Lattice constant c: calculated and measured

### hexagonal Na3P (P63/mmc)
| source | value | notes |
|---|---|---|
| r2SCAN | 8.761 Å | calculated |
| PBE | 8.834 Å | calculated |
| HSE06 | 8.774 Å | calculated |
| PBEsol | 8.774 Å | calculated |
| experiment | 8.82 Å | DO18 |
| experiment | 8.797 Å | Na3As type |

### Rh2Al5 (P63/mmc)
| source | value | notes |
|---|---|---|
| PBEsol | 7.829 Å | calculated |
| r2SCAN | 7.839 Å | calculated |
| experiment | 7.854 Å | hexagonal, X-ray powder diffraction |

### RbCd4As3 (R-3m)
| source | value | notes |
|---|---|---|
| PBE | 37.62 Å | calculated |
| PBEsol | 36.69 Å | calculated |
| experiment | 36.946 Å | 200 K, diffraction |
| experiment | 37.104 Å | single crystal, X-ray diffraction |

### YbAl2Si2 (P-3m1)
| source | value | notes |
|---|---|---|
| r2SCAN | 6.773 Å | calculated |
| experiment | 6.915 Å | 295 K, powder X-ray diffraction |
| experiment | 6.914 Å | powder, X-ray diffraction |

### Sr2Bi (I4/mmm)
| source | value | notes |
|---|---|---|
| PBE | 18.14 Å | calculated |
| PBEsol | 17.9 Å | calculated |
| r2SCAN | 18.06 Å | calculated |
| experiment | 17.68 Å | La2Sb type, X-ray diffraction |

### Ag6SiSO8 (I41/amd)
| source | value | notes |
|---|---|---|
| r2SCAN | 18.06 Å | calculated |
| experiment | 17.66 Å | diffraction |

### KInTe2 (I4/mcm)
| source | value | notes |
|---|---|---|
| HSE06 | 7.386 Å | calculated |
| r2SCAN | 7.391 Å | calculated |
| PBE | 7.426 Å | calculated |
| PBEsol | 7.274 Å | calculated |
| experiment | 7.312 Å | 296 K, diffraction |
| experiment | 7.39 Å | - |

### YPd2Zn (P63/mmc)
| source | value | notes |
|---|---|---|
| r2SCAN | 8.965 Å | calculated |
| experiment | 8.914 Å | X-ray diffraction |

### alpha-WCl6
| source | value | notes |
|---|---|---|
| LDA | 15.98 Å | calculated |
| PBEsol | 16.86 Å | calculated |
| PBE | 18.13 Å | calculated |
| HSE06 | 18.1 Å | calculated |
| PBE0 | 18.28 Å | calculated |
| experiment | 16.68 Å | α |
| experiment | 16.71 Å | α |

### Rb2Cu2TiS4 (P42/mcm)
| source | value | notes |
|---|---|---|
| HSE06 | 13.32 Å | calculated |
| r2SCAN | 13.29 Å | calculated |
| PBEsol | 13.1 Å | calculated |
| LDA | 12.86 Å | calculated |
| PBE | 13.44 Å | calculated |
| experiment | 13.154 Å | 153 K, diffraction |
| experiment | 13.154 Å | 153 K, X-ray diffraction |

### V4Al23 (P63/mmc)
| source | value | notes |
|---|---|---|
| r2SCAN | 16.91 Å | calculated |
| experiment | 17.04 Å | V4Al23 type |

### anti-CdCl2-type Cs2O (R-3m)
| source | value | notes |
|---|---|---|
| r2SCAN | 20.22 Å | calculated |
| PBEsol | 20.65 Å | calculated |
| experiment | 18.99 Å | X-ray powder diffraction |
| experiment | 18.819 Å | anti-CdCl2 type |